Simulation summary

DFT-r2SCAN predicts that V4AlC3 MAX phase (P63/mmc) has a G-modulus of 178 GPa and an E of 425 GPa.
the RPA on the spins' coupling (on r2SCAN+U's orbitals) predicts that AgCu2F6 (C2/m) has a RPA energy difference ΔE = E(AFM) − E(FM) of -13 meV per magnetic atom.
DFT-r2SCAN gives YOs2 (Fd-3m) a net magnetic moment μ of 0.00 μB per atom.
DFT-r2SCAN gives a (210)-oriented surface of TaCoB2 (Pnma) (NSP calculation) an electron work function of 4.75 eV.
G0W0@r2SCAN predicts that ZnAl2Se2S2 (C2) has a theoretical E_g,dir − E_g (G0W0, no excitonic effects) of 0.09 eV.
DFT-r2SCAN predicts that CaMnGe (P4/nmm) has a G-modulus of 44 GPa and an E of 105 GPa.
DFT-HSE06 predicts that Ca2PbSnTe4 (P4/mmm) has a theoretical band-gap energy of 0.79 eV.
DFT-r2SCAN gives Y2Fe3Al (R-3m) a G-modulus of 55.8 GPa and an E of 137 GPa.
DFT-PBEsol predicts that a (111)-oriented surface of Y12Ni6Pb (Im-3) (NSP calculation) has an electron work function of 3.30 eV.
r2SCAN+rVV10 gives a (100)-oriented surface of tetrachlorodiphosphine (P2Cl4) (P21/c) an E_surf of 0.10 J m-2.
DFT-r2SCAN gives ThOs4B4 (P42/n) a ΔE_f of -0.48 eV per atom.
DFT-r2SCAN gives a (001)-oriented surface of Ti2NbZn (P4/mmm) an E_surf of 1.71 J m-2.
DFT-r2SCAN predicts that Ti2AlB2 (Cmmm) has a G-modulus of 158.9 GPa and an E of 368 GPa.
DFT-r2SCAN predicts that A15 Mo3Si (Pm-3n) has an average volume per atom of 14.6 Å³ per atom. In experiments on it, the volume is 14.58 Å³/atom (diffraction).
the RPA on formation and cohesion (on r2SCAN's orbitals) predicts that Zr2Mo2C3 (C2/m) (remark: from hcp Zr) has a random-phase-approximation (RPA) formation energy of -0.63 eV per atom.
DFT-r2SCAN gives a (100)-oriented surface of dicalcium ruthenate (Ca2RuO4) (P21/c) an electron work function of 2.64 eV.
DFT-HSE06 gives FeS2Cl5 (P1) a theoretical band-gap energy of 3.02 eV.
r2SCAN+DMFT at 600 K with a fixed double counting, paramagnetic predicts that L12 FePd3 has a charge gap of the paramagnetic DMFT solution of 0.0 eV, a largest equal-time local moment ⟨m_z²⟩^(1/2) from dynamical mean-field theory (DMFT) of 3.16 μB and a maximum persistent local magnetic moment along one axis in the paramagnetic state (DMFT) of 3.04 μB. Experiment gives FePd3 (Pm-3m) a band gap of 0 eV (a metal, no gap).
r2SCAN0 gives RbBaP3O9·3H2O (P-1) a net magnetic moment μ of 0.00 μB per atom.
r2SCAN+rVV10 gives Hg2Cd2TeS3 (C2) a ΔE_f of -0.43 eV per atom.
evGW0 from r2SCAN predicts that Al6Ge5 (R-3c) has a minimum direct band gap (evGW0) of 1.12 eV.
DFT-r2SCAN gives a (112)-oriented surface of Th3Ni2B2C3 (I4/mmm) (NSP calculation) an electron work function of 2.98 eV.
DFT-HSE06 gives Lu3HgN (Pm-3m) a theoretical band-gap energy of 0.00 eV.
DFT-r2SCAN predicts that a (110)-oriented surface of KAg9Zn2 (I41/amd) has an electron work function of 3.61 eV.
DFT-r2SCAN gives ScIn3Se6 (R3) a density ρ of 5.62 g/cc, a signed distance to the hull of all other phases (positive above) of 58 meV per atom and an E_coh per atom of 3.59 eV per atom.
r2SCAN+rVV10 predicts that alpha-copper(II) metavanadate (P-1) has a net magnetic moment μ of 0.00 μB per atom.
DFT-r2SCAN predicts that a (12-32)-oriented surface of In3CrO6 (R-3) has an E_surf of 1.52 J m-2.
DFT-HSE06 predicts that Sr2ScRuO6 (C2/m) has a net magnetic moment μ of 0.00 μB per atom.
r2SCAN+rVV10 gives LaCd3As3 (P63/mmc) a ΔE_f of -0.67 eV per atom.
DFT-PBEsol predicts that Zr6CoAl2 (P-62m) has a G-modulus of 55 GPa and an E of 142 GPa.
r2SCAN+rVV10 gives BaCdS2 (Pmc21) a G-modulus of 21 GPa and an E of 55 GPa.
r2SCAN+rVV10 gives BaZnOSe (Cmcm) a compression modulus of 63 GPa.